[PET-OMat-S (machine-learned potential)] MgZnTe2 (P3m1), -1% biaxial strain in the (0001) plane: cell volume per atom = 31.6 A^3/atom
[vdW-DF-cx] Pb2ZrNbO6 (I4mm): cell volume per atom = 13.8 A^3/atom
[WC] HFeO2 (Pmn21): cell volume per atom = 6.8 A^3/atom [experiment: HFeO2 (Cmc21): volume 9.31 Å³/atom (diffraction)]
[MACE-MPA-0 (machine-learned potential)] RuAl2 (I4/mmm): cell volume per atom = 13.8 A^3/atom
[SevenNet-l3i5 (machine-learned potential)] Hf4N3 (I4/mmm): cell volume per atom = 13.3 A^3/atom
[EAM (force field)] TiTaWCo9 (P3m1), -2.4% uniaxial strain along [0001]: cell volume per atom = 12.3 A^3/atom
[r2SCAN] SnGe2SiO8 (Cmm2): cell volume per atom = 9.6 A^3/atom
[r2SCAN] TiNbCSi (R3m): cell volume per atom = 13.6 A^3/atom